Computed values

PET-OMat-S+D3(BJ) (machine-learned potential) run on W3MoS4Se4 (P3m1), +2.4% uniaxial strain along [1-100] finished: V/N = 19.0 Å³/atom
GGA-PBEsol run on ordered SrHf0.5Ti0.5O3 (I4/m) finished: V/N = 12.7 Å³/atom
r²SCAN run on RbSb2 (C2/m) finished: V/N = 41.5 Å³/atom
PET-OMAD-S (machine-learned potential) run on Si2GeO6 (C2), uniaxial strain ∥ [100]: +0.75% finished: V/N = 13.2 Å³/atom
GGA-PBE run on ordered Ge0.25Si0.75O2 (Pmmm) finished: V/N = 8.5 Å³/atom
GGA-PBEsol run on K2S (P63/mmc) finished: V/N = 27.7 Å³/atom; vs experimental value: K2S (Fm-3m): volume 33.65 Å³/atom (diffraction)
GGA-PBEsol run on orthorhombic perovskite RbNbO3, uniaxial strain ∥ [001]: +1.2% finished: V/N = 13.6 Å³/atom; vs experimental value: unstrained RbNbO3 (Amm2): volume 13.63 Å³/atom (300 K, diffraction)
optB88-vdW run on In2AlP3 (I-4m2) finished: V/N = 24.3 Å³/atom
PET-OMat-S (machine-learned potential) run on high-temperature clinoenstatite (MgSiO3) (C2/c), +0.5% biaxial strain in the (010) plane finished: V/N = 10.6 Å³/atom; vs experimental value: unstrained MgSiO3 (Pbca): volume 10.39 Å³/atom (diffraction)
PET-OMat-S (machine-learned potential) run on ordered Hg0.5Zn0.5S0.875Se0.125 (P3m1) finished: V/N = 23.9 Å³/atom
PBE+D3(BJ) run on ReSSe (P-6m2) finished: V/N = 17.8 Å³/atom
GFN1-xTB (tight binding) run on ordered Ga0.75Al0.25N (Cm) finished: V/N = 12.8 Å³/atom
GGA-PBEsol run on MnCoAsCl (P3m1), under 4 GPa pressure finished: V/N = 14.0 Å³/atom
GGA-PBE run on HfSi3C2Ge2 (P3m1), under 3 GPa pressure finished: V/N = 15.0 Å³/atom
GGA-PBE run on chalcostibite-type CuSbSe2, ε_biax = -3% in the (010) plane finished: V/N = 23.7 Å³/atom
optB88-vdW run on Ni3Cu3Sn2 (Pmm2) finished: V/N = 13.6 Å³/atom
GGA-PBEsol run on YLuRu6C4 (P6/mmm) finished: V/N = 12.2 Å³/atom
GGA-PBE run on FeCo7 (P4/mmm) finished: V/N = 11.1 Å³/atom
MACE-MPA-0 (machine-learned potential) run on LiCo6B4 (P-6m2) finished: V/N = 8.8 Å³/atom
GGA-PBEsol run on ordered Sn0.5Ge0.5 (P63mc) finished: V/N = 28.8 Å³/atom
SCAN run on Fe (Fm-3m) (remark: doubtful) finished: V/N = 9.8 Å³/atom; vs experimental value: Fe (Im-3m): volume 11.78 Å³/atom (diffraction)
GGA-PBEsol run on LaPd2P2 (I4/mmm) finished: V/N = 17.1 Å³/atom
PET-OMAD-S (machine-learned potential) run on columbite-type SnO2 finished: V/N = 11.9 Å³/atom; vs experimental value: SnO2 (P42/mnm): volume 11.92 Å³/atom (diffraction)
DFT-LDA run on ordered In0.75Ga0.25Se0.625S0.375 (Pm), ε_biax = -2.4% in the (001) plane finished: V/N = 25.5 Å³/atom
DFT-LDA run on matlockite-type SrFCl (P4/nmm) finished: V/N = 18.4 Å³/atom; vs experimental value: volume 19.74 Å³/atom (diffraction)
GFN1-xTB (tight binding) run on NbMoS4 (P-6m2), ε_biax = +2% in the (0001) plane finished: V/N = 17.6 Å³/atom
PET-OMAD-S (machine-learned potential) run on SnSi5 (P3m1), ε_biax = -2.4% in the (0001) plane finished: V/N = 21.4 Å³/atom
SevenNet-0 (machine-learned potential) run on MnFePd3Ni3 (P-4m2), uniaxial strain ∥ [110]: +0.5% finished: V/N = 13.1 Å³/atom
PET-OMAD-S+D3(BJ) (machine-learned potential) run on β-Sb2Te3 finished: V/N = 28.4 Å³/atom; vs experimental value: Sb2Te3 (R-3m): volume 31.97 Å³/atom (302 K, diffraction)
EAM (force field) run on AgAl (R-3m), uniaxial strain ∥ [0001]: +2.4% (remark: doubtful: it relaxed to a cell whose proportions differ from the given one's by over 8%) finished: V/N = 16.8 Å³/atom
AM05 run on CuInO2 (P63/mmc) finished: V/N = 13.7 Å³/atom; vs experimental value: CuInO2 (R-3m): volume 13.60 Å³/atom (diffraction)
r²SCAN run on ZrSiO4 (F-43m) finished: V/N = 23.4 Å³/atom; vs experimental value: ZrSiO4 (I41/amd): volume 10.91 Å³/atom (diffraction)